Q: What does GGA-PBEsol give for Na2TaNbO6 [Fm-3m] (at 12 GPa)?
A: The atomic volume is 12 A^3/atom.

Task: estimate the GGA-PBEsol result for Hf4AuAgAl6 [C2/m] (+2% biaxial strain in the (001) plane).
Answer: atomic volume 18 A^3/atom

Task: estimate the GGA-PBEsol result for HfTiNbN₃ [#164] (P3̄m1 configuration, 33% heteroatomic pairs).
Answer: atomic volume 10 A^3/atom

In the lab, Ni (Fm-3m) shows a volume of 10.94 Å³/atom (diffraction).
Task: estimate the EAM (force field) result for fcc Ni.
Answer: atomic volume 11 A^3/atom

Q: What does GGA-PBE give for MnPtAs [P-62m] (spins alternating (0001) planes)?
A: The atomic volume is 16 A^3/atom.

In the lab, TaCr2 (P63/mmc) shows a volume of 14.11 Å³/atom (diffraction).
Task: estimate the MACE-MPA-0 (machine-learned potential) result for TaCr₂ [#227].
Answer: atomic volume 14 A^3/atom

Task: estimate the GGA-PBE result for Li2FeCoP2 [P-4m2] (+1% biaxial strain in the (001) plane).
Answer: atomic volume 13 A^3/atom

Task: estimate the GGA-PBE result for PbMg₃S₄ [#160] (pressure: 3 GPa).
Answer: atomic volume 24 A^3/atom